Simulation summary

- NbSbBr (space group P3m1), (0001) biaxial strain, ε = +1%: PBE+D3(BJ) V/N 23 A^3/atom
- Ba₃Zr₂NbO₉ (space group P4/mmm): PBEsol V/N 14 A^3/atom
- ordered Ta₁.₅Nb₀.₅O₅ (space group Pm): PBE V/N 14 A^3/atom
- FePtPdNi (space group Pmmm), (010) biaxial strain, ε = -0.75%: LDA V/N 13 A^3/atom
- LaH₂F (space group P6/mmm), under uniaxial strain of -3% in the [112̄0] direction: PBEsol V/N 17 A^3/atom
- Cs₂MnS₂ (space group Ibam), under uniaxial strain of +1.5% in the [001] direction: PET-OMat-S+D3(BJ) (machine-learned potential) V/N 33 A^3/atom; vs experiment: unstrained Cs2MnS2 (Ibam): volume = 33.54 Å³/atom (diffraction)
- YB₆ (space group Pm3̄m): BLYP V/N 10 A^3/atom
- ZrSiC₂ (space group R3m), pressurized to 2.5 GPa: MACE-MPA-0+D3(BJ) (machine-learned potential) V/N 13 A^3/atom
- bcc Fe (space group Im-3m): SevenNet-l3i5 (machine-learned potential) V/N 11 A^3/atom; vs experiment: volume = 11.64 Å³/atom (10 K, diffraction)
- ordered Si₀.₅Sn₀.₅ (space group I4̄m2): LDA V/N 21 A^3/atom
- cubic SrHfO3 (space group Pm-3m), at 6 GPa: rSCAN V/N 13 A^3/atom
- AlBi₂FeO₆ (space group R3): PBE V/N 12 A^3/atom
- RuPd₂Ni₃Si₃ (space group Amm2): revPBE V/N 13 A^3/atom
- PdGe (space group P63/mmc), started as NiAs type: PBE V/N 17 A^3/atom; vs experiment: PdGe (Pnma): volume = 15.75 Å³/atom (diffraction)
- In₂Ga₂SiO₈ (space group C2/m): PBE V/N 13 A^3/atom
- B20 CoSi (space group P2₁3), (001) biaxial strain, ε = -1.5%: WC V/N 10 A^3/atom